Crystal  Symmetry  Case  expt.  Functional  Remark  Result
LaRu2P2  I4/mmm, No. 139  (101) slab, 3.8 Å thin film  -  LDA  -  density of states within about 0.2 eV of the Fermi level 1.203 states/eV per atom
cuprite red copper oxide  -  (111) slab, 12.2 Å thin film  -  GGA-PBEsol  -  surface energy 0.91 J/m2
BeCd4Se2Te3  Cm, No. 8  -  -  GGA-PBEsol  -  mean electron mass 0.08 m_e
wurtzite GaN  P63mc  (10-10) surface, 8.4 Å film  GaN (P63mc): ionisation energy = 7.5 eV (p-type; sum of electron affinity and band gap)  GGA-PBE  -  ionization energy 5.66 eV
InGaS2  Pmn21  -  -  GGA-PBEsol  -  lattice constant a 3.772 Å; lattice constant b 4.467 Å; lattice constant c 10.14 Å
AgBiCl4  -  two-dimensional (2D) nanosheet  -  HSE06@PBE  -  electron affinity 4.24 eV
MnFeCo  Fmm2  (100) surface, 6.8 Å film  -  GGA-PBE  -  work function 3.27 eV
211 MAX phase Ti2AlC  -  (10-10) slab, 13.3 Å thin film  bulk Ti2AlC (MAX phase, P63/mmc): band gap = 0 eV (a metal, no gap)  GGA-PBEsol  -  theoretical band gap 0.00 eV
thallium gallium ditelluride (TlGaTe2)  I4/mcm, No. 140  -  volume = 30.48 Å³/atom (diffraction)  MACE-MPA-0 (machine-learned potential)  -  volume 32.6 Å³/atom
Fe2As  P4/nmm  (100) surface, 8.9 Å film  bulk Fe2As (P4/nmm): band gap = 0 eV (metallic, no gap)  GGA-PBE  -  theoretical band gap 0.00 eV
TaSnS4  -  two-dimensional (2D) nanosheet  -  r²SCAN  -  density of states within about 0.4 eV of the Fermi level 0.336 states/eV per atom
ilmenite cadmium metastannate  -  (0001) slab, 20.0 Å thin film  -  GGA-PBEsol  -  mean distance to the nearest neighbour 2.088 Å; distance between the film's outermost nuclei 17.96 Å; shortest distance between two atoms 2.041 Å
Mg3S2Te  P3m1, No. 156  Sb_Mg (next to 1 S and 3 Te), 1 out of 12  -  LDA  doubtful: the moment doesn't fit the electron count, so bands are partly filled on this k-mesh  theoretical widest gap near the Fermi level 0.636 eV; theoretical gap between filled and empty levels 0.000 eV
TiNbC2  R-3m, No. 166  (10-10) slab, 4.5 Å thin film  -  LDA  -  work function 4.08 eV
Zr2TaC2N  I4/mmm  Ti substituting for Zr, 1 in 10  -  TPSS  doubtful: it includes the strain energy of another functional's geometry  substitution energy 0.21 eV
Al2InNP2  Pm, No. 6  -  -  r²SCAN  -  mean electron mass 0.19 m_e
TaSnSe4  P-3m1, No. 164  -  -  PBE+D3(BJ)  -  density of states within about 0.4 eV of the Fermi level 0.315 states/eV per atom
WGeSi  I4mm, No. 107  (110) slab, 11.6 Å thin film  -  revPBE  -  work function 4.40 eV
LaIr2As2  P4/nmm, No. 129  (100) slab, 6.5 Å thin film  -  PW91  doubtful: it includes the strain energy of another functional's geometry  surface energy 1.00 J/m2
barium metatitanate (BaTiO3)  Pm, No. 6  La_Ba, 1 out of 6  undoped BaTiO3 (tetragonal perovskite): band gap = 3.2 eV (approximate value)  PW91  -  theoretical widest gap near the Fermi level 2.048 eV; theoretical gap between filled and empty levels 0.000 eV
RhCuAl4  I422  (100) surface, 5.9 Å film  -  GGA-PBEsol  -  theoretical band gap 0.00 eV
Sc2GaAlN4  P4/mmm, No. 123  -  -  GGA-PBE  -  theoretical smallest direct gap 0.771 eV
SnGeBi4Te8  P-1, No. 2  two-dimensional (2D) nanosheet, number of layers: 1  -  HSE06@PBE  -  theoretical band gap 1.06 eV
La2Sc8AlInN12  C2/m, No. 12  -  -  GGA-PBEsol  -  mean electron mass 0.36 m_e